Simulation summary

Crystal & Space group & Case & Functional & Remark & Result & observed \\
\hline
BiSbSe3 & R3m & 2D sheet, 1 layer & hybrid DFT (HSE06) & - & calculated band gap 1.22 eV & - \\
Fe2Pt3Ni3 & Pmm2 & neutral V_Fe (site 1 of 2), 32-atom cell, from the pure elements & DFT (PBEsol) & - & defect formation enthalpy ΔH_f 1.57 eV & - \\
TaNbAsP & Cm & neutral As-on-Nb antisite (next to 2 As and 4 P), 36-atom cell & hybrid DFT (HSE06) & doubtful: the moment doesn't fit the electron count, so bands are partly filled on this k-mesh & calculated gap between the highest occupied and lowest unoccupied levels 0.000 eV; net spin magnetic moment per cell 1 μ_B; highest spin magnetic moment among all atomic sites 0.230 μ_B & - \\
YScN2 & C2/m & neutral V_N (next to 2 Sc and 4 Y), 32-atom cell & vdW-DF & - & calculated largest energy gap near the Fermi level 0.554 eV; calculated gap between the highest occupied and lowest unoccupied levels 0.000 eV & - \\
Lu2AgCuS4 & Pm & - & RPBE & - & cell volume per atom 22.4 Å³ per atom & - \\
ordered In0.5Al0.25Ga0.25P & Pm & - & DFT (PBEsol) & - & crystal density 4.122 g cm⁻³; nearest-neighbor distance averaged over all atoms 2.399 Å; a-axis lattice constant 5.656 Å; cell parameter along the b axis 3.997 Å; unit cell dimension c 8.022 Å; lattice angle β of the conventional cell 90.05 deg & - \\
In5AlN6 & P3m1 & As_N (site 1 of 6), 1 in 18 & DFT (r2SCAN) & - & substitution energy E_sub 1.41 eV & - \\
TiSi (010) & Cmmm & 4.1 Å film & DFT (PBEsol) & - & nearest-neighbor distance averaged over all atoms 2.605 Å; separation of the film's two opposite outermost atomic planes 2.077 Å; minimum distance between any two atoms 2.585 Å & - \\
Al2NP & P3m1 & - & DFT (PBEsol) & - & heat of formation -0.71 eV per atom & - \\
ordered Mg0.5CdZn0.5SO & Amm2 & - & DFT (PBE) & - & a-axis lattice constant 3.811 Å; cell parameter along the b axis 8.786 Å; unit cell dimension c 9.359 Å & - \\
ordered In0.4Ga0.4Al0.2P (010) & Imm2 & 6.0 Å film & hybrid DFT (HSE06) & - & calculated band gap 0.83 eV & - \\
BaSrZrSnO6 & I-4 & - & DFT (PBE) & - & heat of formation -2.78 eV per atom & - \\
In3NPAs (100) & Imm2 & 8.0 Å film & DFT (PBE) & doubtful: it includes the strain energy of another functional's geometry & γ_surf 0.54 J m-2 & - \\
Na3Ag2Cl5 & Immm & (010) surface, 5.5 Å film & DFT (r2SCAN) & - & γ_surf 0.20 J m-2 & - \\
Sc2AsPO8 & I-4m2 & - & TASK & - & harmonic mean of the directional hole effective masses 3.074 m_0 & - \\
wurtzite SiGe & P63mc & (10-10) surface, 10.3 Å film, hydrogen-capped & DFT (PBEsol) & doubtful: it includes the strain energy of another functional's geometry & excess energy per unit surface area vs. the bulk and free H2 molecules 0.219 J m-2 & - \\
TiTaSi4 & Amm2 & neutral Ta-on-Si antisite (site 3 of 4), 30-atom cell, from the pure elements & DFT (PBEsol) & - & defect formation enthalpy ΔH_f 1.46 eV & - \\
PtCu2 (100) & P2_1/m & 8.9 Å film & DFT (PBEsol) & - & N(E) within ~0.2 eV of E_F 0.469 states/eV per atom & - \\
wurtzite ZnS & P63mc & (10-10) surface, 13.1 Å film & HSE06@PBE & - & ionization energy 6.79 eV & ZnS (phase not stated): ionisation energy = 7.5 eV \\
cubic CdTe & - & - & Stillinger-Weber (force field) & - & cell volume per atom 34.4 Å³ per atom & volume = 34.01 Å³/atom (diffraction) \\
AuCuIn2O4 (010) & C2/m & 5.0 Å film & PBE+D3(BJ) & - & conduction band minimum below the vacuum level 4.39 eV & - \\
α-TeO2 & - & neutral V_O, 24-atom cell & HSE06@PBE & - & calculated largest energy gap near the Fermi level 2.237 eV; calculated gap between the highest occupied and lowest unoccupied levels 2.237 eV & undoped TeO2 (α, P41212): optical gap = 3.75 eV \\
LiLa3Ag4 & Im-3m & - & DFT (PBEsol) & - & heat of formation -0.15 eV per atom & - \\
TaPtSe4 & P-3m1 & In_Pt, 1 in 4 & DFT (r2SCAN) & doubtful: it includes the strain energy of another functional's geometry & substitution energy E_sub 0.45 eV & - \\
LaYAl2O6 & P4/mmm & - & SevenNet-0+D3(BJ) (machine-learned potential) & - & mixing energy relative to LaAlO3 and YAlO3 in the Pm-3m structure 2.171 meV per atom & - \\
B20 CoSi (001) & - & 8.9 Å film & DFT (PBE) & - & γ_surf 1.90 J m-2 & - \\
InGa2Sb2As & P3m1 & (11-20) surface, 6.5 Å film & DFT (PBE) & - & calculated direct band gap 0.428 eV & - \\
CdMnTe2 & R3m & - & DFT (PBE) & not the ground state & a-axis lattice constant 4.601 Å; unit cell dimension c 22.30 Å; crystal density 5.147 g cm⁻³; nearest-neighbor distance averaged over all atoms 2.772 Å; minimum distance between any two atoms 2.729 Å & - \\
Ti4C3N & R-3m & neutral V_N, 32-atom cell, from the pure elements & DFT (PBEsol) & - & defect formation enthalpy ΔH_f 3.00 eV & - \\
rhombohedral K2Sn2O3 & R-3m & - & DFT-LDA & - & Γ-point frequency of the computational cell's topmost phonon branch 725.9 1/cm & - \\
ordered Mg0.375Hg0.125Zn0.5S & R3m & - & DFT (PBEsol) & - & harmonic mean of the directional hole effective masses 0.465 m_0; mixing energy relative to HgZnS2 and MgZnS2 in the R3m structure -1.161 meV per atom & - \\
zinc-blende InSb & F-43m & neutral Sb vacancy, 32-atom cell, Sb-rich & DFT-LDA & - & defect formation enthalpy ΔH_f 2.43 eV & - \\